Calculated properties

| formula | symmetry | case | method | remark | result | measured |
|---|---|---|---|---|---|---|
| tetragonal EuCaTi2O6 | P4/mmm, #123 | - | GGA-PBEsol | doubtful | electronic DOS in a window of about ±0.2 eV centered on the Fermi energy 0.593 states/eV per atom; spin polarisation of the electronic states near the Fermi level 71.09 % | - |
| β-tridymite silicon(IV) oxide | - | - | HSE | - | calculated Eg^dir 7.093 eV | SiO2 (P42/mnm): optical gap 8.75 eV (single crystal, 290 K, optical absorption threshold) |
| cubic tungsten silicide | Fm-3m, #225 | - | GGA-PBE | - | theoretical density 7.801 g/cm^3; average nearest-neighbour interatomic distance 2.550 Å; lattice parameter a 5.890 Å; minimum distance from W to any other atom 2.550 Å | WSi2 (I4/mmm): density 9.8 g/cm³ |
| orthorhombic copper germanium selenide | - | -1.5% biaxial strain in the (001) plane | r²SCAN | - | maximum first-shell Ge–neighbour separation r_max 2.496 Å; relative change in the (001) interplanar spacing 1.860 % | - |
| trigonal InGaN2 | P3m1, #156 | -1% uniaxial strain along [11-20] | PBE+D3 | - | cell volume per atom 13.9 Å³ per atom | - |
| orthorhombic SnSiO4 | Cmmm, #65 | -3% biaxial strain in the (001) plane | SevenNet-l3i5 (machine-learned potential) | - | total energy per atom referenced to zero strain 19.20 meV/atom; average in-plane stress (tensile positive) -9.778 GPa | - |
| Nb3Mo3CN5 | P3m1 | - | AM05 | - | calculated band-gap energy 0.00 eV | - |
| trigonal InB2AlN4 | P3m1, #156 | - | PET-OMAD-S (machine-learned potential) | - | lowest ω_opt(Γ) (< 0 if imaginary) 59.11 1/cm | - |
| monoclinic Sn2Mo2N5F5 | Pm, #6 | +0.75% shear strain between [001] and [010] | RPBE | doubtful: the cells may differ in a second way, such as a distortion that only some of them made, so their differences needn't come from the stated change | calculated band-gap energy 0.54 eV | - |
| orthorhombic GaB3N2Sb2 | Pmm2, #25 | - | DFT-LDA | - | electronic DOS in a window of about ±0.2 eV centered on the Fermi energy 0.100 states/eV per atom | - |
| trigonal FeGe2SeTe2 | P3m1, #156 | - | r²SCAN | not the ground state | magnetic moment 0.66 Bohr magnetons per atom | - |
| monoclinic Ni4Cd3Si3 | Pm, #6 | - | SevenNet-l3i5 (machine-learned potential) | - | lowest ω_opt(Γ) (< 0 if imaginary) 61.82 1/cm | - |
| trigonal Al2PAs | P3m1, #156 | +1% uniaxial strain along [0001] | r2SCAN+D3(BJ) | - | electron effective mass 0.32 m_e | - |
| LiC12 | - | ultrathin sheet | optB88-vdW | - | electronic DOS in a window of about ±0.2 eV centered on the Fermi energy 0.163 states/eV per atom | - |
| Sb4SeTe5 | - | sheet | GGA-PBE | - | electron affinity χ 4.43 eV | - |
| monoclinic Sc2Ga2Al3N7 | Cm, #8 | - | PET-OMAD-S+D3(BJ) (machine-learned potential) | - | cell volume per atom 9.3 Å³ per atom | - |